Calculated properties

## MgZnSi2N4 (P3m1), 1 + 1 superlattice
DFT (PBEsol) results
volumetric mass density: 3.932 g/cc
mean NN distance: 1.782 Å
unit cell dimension a: 3.065 Å
unit-cell edge length c: 10.48 Å
mean nearest-neighbour (NN) distance of zinc for a coordination number of 4: 1.978 Å
mean nearest-neighbour (NN) distance of magnesium for a coordination number of 4: 2.000 Å

## ordered Mo₀.₅W₀.₅O₃ (P4mm), 1 + 1 superlattice
DFT (PBEsol) results
E_f: -2.1 eV atom⁻¹

## Cd₄S₂TeSe (P4̄m2), 1 + 1 superlattice
Stillinger-Weber (force field) results
average volume per atom: 28 Å³/atom

## MgCd3S4 (P-43m)
DFT (PBE) results
E_f: -0.8 eV atom⁻¹

## Sn₂LaNaO₆ (P4/mmm)
DFT (PBEsol) results
calculated band gap: 1.6 eV

## NbTaY₂O₈ (P1̄), 2 + 2 superlattice
MACE-MPA-0 (machine-learned potential) results
compression modulus: 138 GPa

## stannic sulfide, ultrathin sheet, two layers, parallel, S over a deeper S
DFT-LDA results
electron affinity χ: 5.4 eV

## Fe₂SbTe (P6̄m2)
hybrid DFT (HSE06) results
total magnetic moment per atom: 1.1 μ_B/atom

## LuCsSeS (P2/m), 1 + 1 superlattice
DFT (r2SCAN) results
volumetric mass density: 5.854 g/cc
mean NN distance: 2.949 Å
unit cell dimension a: 7.074 Å
lattice parameter b: 4.087 Å
unit-cell edge length c: 8.555 Å
angle between the a and c axes of the conventional cell: 106.1 °

## gadolinium scandium oxide (P3̄m1), 2 + 2 superlattice
MACE-MPA-0 (machine-learned potential) results
average volume per atom: 13 Å³/atom
expt.: GdScO3 (Pnma): volume = 12.47 Å³/atom (diffraction)

## CuPt-ordered GaP₀.₅As₀.₅
DFT (r2SCAN) results
direction-averaged optical dielectric constant: 10.29
zero-frequency electronic refractive index (directional average): 3.208

## PtPdTe₂Se₂ (P3m1), 1 + 1 superlattice
DFT (PBEsol) results
E_f: -0.4 eV atom⁻¹

## Sb₂SeTe₂, ultrathin sheet, two layers, turned 180°, Te over Se
PBE+D3 results
remark: doubtful
ionisation energy: 5.3 eV

## FeCo₂BSn (P4/mmm)
DFT (r2SCAN) results
mean density of states in a window of roughly ±0.4 eV centred on EF: 0.626 states/eV per atom
degree of spin polarisation around EF: -47.25 %
largest on-site spin moment: 2.253 μB

## Pd₃Au₂ (Immm)
DFT (PBEsol) results
remark: doubtful: it includes the strain energy of another functional's geometry
E_f: 0.0 eV atom⁻¹

## wolfram (Im3̄m)
DFT (PBE) results
volumetric mass density: 18.90 g/cc
mean NN distance: 2.758 Å
unit cell dimension a: 3.185 Å
mean nearest-neighbour (NN) distance of tungsten for a coordination number of 8: 2.758 Å
expt.: density = 19.3 g/cm³ (bcc, wire), a = 3.165 Å (bcc, 298 K)

## GaPd₂LaSb (P4/nmm), 1 + 1 superlattice
DFT (PBE) results
E_f: -0.9 eV atom⁻¹

## chalcopyrite magnesium germanium diphosphide
GLLB-SC results
remark: doubtful
electron effective mass m*: 0.42 m₀

## chalcopyrite AgInSe2 (I-42d)
PBEsol0 results
calculated band gap: 1.5 eV
expt.: band gap = 1.24 eV (chalcopyrite, direct)

## TaSiC₂ (I4̄2d)
DFT (PBEsol) results
E_f: 0.2 eV atom⁻¹

## antifluorite disodium selenide
DFT (PBEsol) results
compression modulus: 26 GPa

## Mg4SSeTe2 (P4mm)
DFT (PBE) results
average volume per atom: 23 Å³/atom

## Ir4Pd3Au3 (Pmmm), 1 + 1 superlattice
DFT (PBE) results
mean density of states in a window of roughly ±0.4 eV centred on EF: 1.281 states/eV per atom

## tungsten(IV) telluride, ultrathin sheet, two layers, parallel, Te over a hollow
hybrid DFT (HSE06) results
calculated band gap: 1.5 eV

## Mo₂TiZrN₄ (Pmm2), 2 + 2 superlattice
DFT-LDA results
average volume per atom: 10 Å³/atom

## NaAgIn2Se4 (Pc), 2 + 2 superlattice
DFT (r2SCAN) results
mean nearest-neighbour (NN) distance of silver for a coordination number of 4: 2.697 Å
mean nearest-neighbour (NN) distance of sodium for a coordination number of 4: 2.798 Å

## Bi₂SnInCu₂Pd₂ (P3m1), 2 + 2 superlattice
DFT (r2SCAN) results
mean density of states in a window of roughly ±0.4 eV centred on EF: 0.364 states/eV per atom

## ordered In₀.₅Ga₀.₅S, ultrathin sheet, two layers, parallel, S over S
PBE+D3(BJ) results
remark: doubtful
electron affinity χ: 4.8 eV

## TlKOSe (Pmm2)
PBE+D3(BJ) results
mean density of states in a window of roughly ±0.4 eV centred on EF: 0.252 states/eV per atom

## PtPdCoFeB₄ (P1), 2 + 2 superlattice
SevenNet-0 (machine-learned potential) results
remark: doubtful: it relaxed to a cell whose proportions differ from the given one's by over 8%
compression modulus: 210 GPa

## CdAg (P-6m2), 1 + 1 superlattice
r²SCAN+D3(BJ) results
average volume per atom: 18 Å³/atom
expt.: CdAg (Pm-3m): volume = 18.46 Å³/atom (diffraction)

## ZrHfCN (P3m1)
DFT (r2SCAN) results
average volume per atom: 12 Å³/atom